{"formula": "AlFe5H4", "sg": "P-3m1, #164", "xc": "r2SCAN", "V/N [Å³ per atom]": 8.0}
{"formula": "AgP2", "sg": "P2_1/c, #14", "xc": "r2SCAN", "bulk modulus K [GPa]": 72}
{"formula": "ZnAuF3", "sg": "P-1", "xc": "r2SCAN", "V/N [Å³ per atom]": 13.2}
{"formula": "NbSc3C2O2", "sg": "P4/mmm, #123", "xc": "r2SCAN", "shear elastic modulus [GPa]": 159, "Young's modulus E [GPa]": 383}
{"formula": "Cu12GeV4S16", "sg": "R3m", "xc": "r2SCAN", "remark": "the magnetic order is undecided", "maximum magnetic moment on an individual atom [μB]": 0.60, "net magnetization [T]": 0.04, "min(E_non-FM) − E_FM [meV per magnetic atom]": 1}
{"formula": "CsO4Cl", "sg": "Cm, #8", "xc": "r2SCAN", "ΔE_f [eV/atom]": -0.72, "lab value": "CsO4Cl (Pnma): formation enthalpy -443.1 kJ/mol (298 K)"}
{"formula": "Zn4AsTeSeI", "sg": "I-4, #82", "xc": "SCAN", "V/N [Å³ per atom]": 26.0}
{"formula": "(10-11)-oriented MgK4P2 surface", "sg": "R-3m, #166", "xc": "r2SCAN", "ionization energy [eV]": 2.33}
{"formula": "ZrB8", "sg": "P-1, #2", "xc": "r2SCAN", "density ρ [g cm⁻³]": 3.95, "decomposition energy (negative if stable) [meV atom⁻¹]": 99, "cohesive energy E_c [eV/atom]": 6.39, "D(E_F) [per eV per atom]": 0.10}
{"formula": "VTi2In2S6", "sg": "P-31m, #162", "xc": "r2SCAN", "total magnetic moment per atom [Bohr magnetons per atom]": 0.00}
{"formula": "IrGa2O5", "sg": "C2/c, #15", "xc": "r2SCAN", "density ρ [g cm⁻³]": 8.27, "decomposition energy (negative if stable) [meV atom⁻¹]": 87, "cohesive energy E_c [eV/atom]": 4.95}
{"formula": "Mg4Na", "sg": "I-4, #82", "xc": "r2SCAN", "ΔE_f [eV/atom]": 0.09}
{"formula": "GaNbO4", "sg": "C2/m", "xc": "r2SCAN", "V/N [Å³ per atom]": 12.4, "lab value": "GaNbO4 (C2): volume 12.59 Å³/atom (diffraction)"}
{"formula": "AgNaSiF6", "sg": "C2/m, #12", "xc": "r2SCAN", "total magnetic moment per atom [Bohr magnetons per atom]": 0.00}
{"formula": "HfCu2O4", "sg": "I4_1/a, #88", "xc": "r²SCAN+rVV10", "maximum magnetic moment on an individual atom [μB]": 0.62, "net magnetization [T]": 0.00, "min(E_non-FM) − E_FM [meV per magnetic atom]": -3}
{"formula": "Sn4CaBa", "sg": "R-3m, #166", "xc": "r2SCAN", "total magnetic moment per atom [Bohr magnetons per atom]": 0.00}